triclinic Ge8 O47 Se1 Ti16 (P1, No. 1) | DFT-HSE06 | volume 19.7 Å³/atom
trigonal Ag3 In2 Mn1 (P$\bar{3}$m1, No. 164), (01$\bar{1}$1) surface plane | DFT-r2SCAN | surface energy 0.80 J/m2
rhombohedral N5 Ta4 Ti1 (R$\bar{3}$m, No. 166), species: O2 | DFT-r2SCAN | energy given off on taking up O2 7.64 eV per molecule | mass that the first step takes up as O2 7.6 %
A15 Nb$_3$Sb | DFT-r2SCAN | calculated band gap 0.00 eV; vs experimental value: band gap = 0 eV (a metal, no gap)